Calculated properties

- hexagonal CdTe, Ta dopant on a Cd site, 1 out of 18: r²SCAN (remark: doubtful: the moment doesn't fit the electron count, so bands are partly filled on this k-mesh) calculated widest gap in the density of states around EF 0.798 eV, calculated gap between the highest occupied and lowest unoccupied levels 0.000 eV [measured: CdTe (P63mc): band gap = 1.47 eV (film, UV-Vis absorption)]
- Cd2AlBiO6 in R3, Zn substituting for Cd (site 2 of 2), 1 in 8: GGA-PBEsol calculated widest gap in the density of states around EF 1.904 eV, calculated gap between the highest occupied and lowest unoccupied levels 0.735 eV